DFT results

Within PBEsol, Zr2Ni2Sn (space group Cmmm) (+0.75% biaxial strain in the (010) plane) is found to have a mean atomic volume of 17.3 A^3/atom. Experimentally, unstrained Zr2Ni2Sn (P4/mbm) has a volume of 17.05 Å³/atom (diffraction).

Within BEEF-vdW, orthorhombic BaPdZn2Al (space group Imm2) (under an applied pressure of 2 GPa) is found to have a mean atomic volume of 22.0 A^3/atom.

Within r²SCAN, orthorhombic Ta4W3Al (space group Pmmm) is found to have a mean atomic volume of 16.8 A^3/atom.

Within r2SCAN-L, LaY2NC2 (space group P-3m1) (-2% biaxial strain in the (0001) plane) is found to have a mean atomic volume of 16.5 A^3/atom.

Within LDA, ZrTiNi2Ge4 (space group P4mm) (at 20 GPa) is found to have a mean atomic volume of 13.0 A^3/atom.

Within HSE06+D3(BJ), trigonal TiSeTe (space group P-3m1) is found to have a mean atomic volume of 22.2 A^3/atom.

tetragonal BaCaCu (space group P4/nmm) was studied in PET-OMAD-S (machine-learned potential), where its mean atomic volume equals 31.8 A^3/atom.

Within HSE06, tetragonal CsAgH2I4 (space group I422) is found to have a mean atomic volume of 35.5 A^3/atom.

Within r²SCAN, orthorhombic InGa2N3 (space group Imm2) (biaxially strained by -1% in the (100) plane) is found to have a mean atomic volume of 12.5 A^3/atom.

orthorhombic Ga3NSb2 (space group F222) was studied in MACE-MPA-0 (machine-learned potential) (remark: doubtful: it relaxed to a cell whose proportions differ from the given one's by over 8%), where its mean atomic volume equals 22.2 A^3/atom.

Within OFR2, hexagonal SrIr3B2 (space group P6/mmm) is found to have a mean atomic volume of 13.7 A^3/atom.

hexagonal MoRu2Ni (space group P-6m2) (under an applied pressure of 4.5 GPa) was studied in SevenNet-l3i5 (machine-learned potential), where its mean atomic volume equals 13.5 A^3/atom.

Within LDA, tetragonal MgCd2Hg2Se5 (space group I-4m2) is found to have a mean atomic volume of 27.3 A^3/atom.

Within HSEsol, K2LiSb (space group R3m) is found to have a mean atomic volume of 32.8 A^3/atom.

hexagonal ScSeH (space group P-6m2) was studied in PBE0, where its mean atomic volume equals 13.8 A^3/atom.

trigonal NiCuSb2 (space group P-3m1) was studied in HSE06, where its mean atomic volume equals 18.3 A^3/atom. Experiment gives it a volume of 18.26 Å³/atom (diffraction).

Within PBEsol, trigonal Ca3S2Se (space group P-3m1) (biaxially strained by -2.4% in the (10-10) plane) is found to have a mean atomic volume of 22.6 A^3/atom.

Au2ZrP2 (space group P-3m1) was studied in OFR2, where its mean atomic volume equals 18.1 A^3/atom.

Within PET-MAD-S 1.6 (machine-learned potential), tetragonal Rh2PtIn (space group I4/mmm) is found to have a mean atomic volume of 15.4 A^3/atom.

Within PBEsol, orthorhombic KCuTe (space group Cmcm) is found to have a mean atomic volume of 40.1 A^3/atom. When KCuTe (P63/mmc) is measured, the volume is 28.57 Å³/atom (diffraction).

rhombohedral RhAl3S6 (space group R-3) was studied in WC, where its mean atomic volume equals 17.3 A^3/atom.

Within r2SCAN+D3(BJ), monoclinic TlCl2Br (space group Cm) (under an applied pressure of 3 GPa) is found to have a mean atomic volume of 25.9 A^3/atom.

Within r²SCAN, WTi5C6 (space group P-6m2) is found to have a mean atomic volume of 10.7 A^3/atom.

Within r2SCAN+SOC, orthorhombic Tl2PdCl3Br (space group Amm2) is found to have a mean atomic volume of 31.6 A^3/atom.